Calculated properties

[rev-vdW-DF2] Ba2CN2H2 (space group P-3m1, no. 164): calculated lowest direct band-gap energy E_dir = 3.106 eV
[DFT-LDA] cadmium germanium diphosphide chalcopyrite, (110)-plane biaxial strain: +0.8%: median of the optical transition energies = 3.351 eV
[CHGNet 0.3.0 (machine-learned potential)] PbCr2O5 (space group P21/m, no. 11) (remark: not the ground state): G_H = 18.70 GPa, polycrystalline Young's modulus (Hill) = 48.03 GPa, ν (Hill average) = 0.284, longitudinal acoustic velocity (polycrystalline average) = 3.284 km s⁻¹, transverse sound velocity v_t of the polycrystalline aggregate = 1.804 km s⁻¹, Debye characteristic temperature from elastic data = 247.7 K
[WC] germanium carbide (space group P3m1, no. 156): near-Fermi-level density of states (DOS, window half-width ≈ 0.2 eV) = 0.193 states/eV per atom
[HSE] thoreaulite (Ta2SnO6), uniaxial strain ε = +1% along [010]: calculated lowest direct band-gap energy E_dir = 3.169 eV, E_strained − E_unstrained = 0.635 meV atom⁻¹, stress along the uniaxial loading direction (positive for tension) = 1.578 GPa
[GLLB-SC] BeCd6S7 (space group R3): directionally averaged hole effective mass (harmonic mean) = 0.440 m₀
[r²SCAN] MnAgF6 (space group R-3, no. 148), constrained to the ReAgF6 lattice: mean nearest-neighbor separation = 1.879 angstrom, average Mn-site bond length (6 nearest neighbors) = 1.828 angstrom
[r²SCAN] Mg2Cu2PAs (space group P-6m2, no. 187): density ρ = 4.814 g cm⁻³, mean nearest-neighbor separation = 2.492 angstrom, lattice parameter a = 3.982 angstrom, c-axis lattice parameter = 7.072 angstrom, average Mg-site bond length (12 nearest neighbors) = 2.901 angstrom
[GGA-PBEsol] Zr4VCrN6 (space group C2/m): near-Fermi-level density of states (DOS, window half-width ≈ 0.4 eV) = 0.444 states/eV per atom, DOS spin polarization near E_F = 0.44 %, maximum spin magnetic moment on a single atom = 0.547 Bohr magnetons
[GGA-PBEsol] HgCu3S3Te (space group P3m1): near-Fermi-level density of states (DOS, window half-width ≈ 0.2 eV) = 0.583 states/eV per atom, G_H = 15.23 GPa, polycrystalline Young's modulus (Hill) = 42.88 GPa, elastic stiffness constant C11 = 89.15 GPa, elastic stiffness constant C12 = 68.00 GPa, elastic stiffness constant C13 = 62.84 GPa
[MACE-MPA-0 (machine-learned potential)] W2CoPt2Ni (space group P4mm, no. 99): average volume per atom = 14.2 Å3/atom
[MS1] Ni2CuSn (space group P4/mmm, no. 123): average volume per atom = 12.8 Å3/atom [observed: Ni2CuSn (Fm-3m): volume 13.05 Å³/atom (diffraction)]
[GGA-PBEsol] Fe8Co3Pt2Ni3 (space group Amm2): formation enthalpy = -0.03 eV atom⁻¹
[SevenNet-l3i5 (machine-learned potential)] MnCr5 (space group Cmmm, no. 65): frequency of the lowest Γ-point optical mode (negative values denote imaginary frequencies) = 114.0 cm^-1
[r²SCAN] W5CoRu5Pt (space group Imm2, no. 44): near-Fermi-level density of states (DOS, window half-width ≈ 0.4 eV) = 0.802 states/eV per atom
[HSE12] copper germanium selenide (space group Cm, no. 8): calculated E_g = 0.00 eV [observed: Cu2GeSe3 (diamond type): band gap 0.8 eV]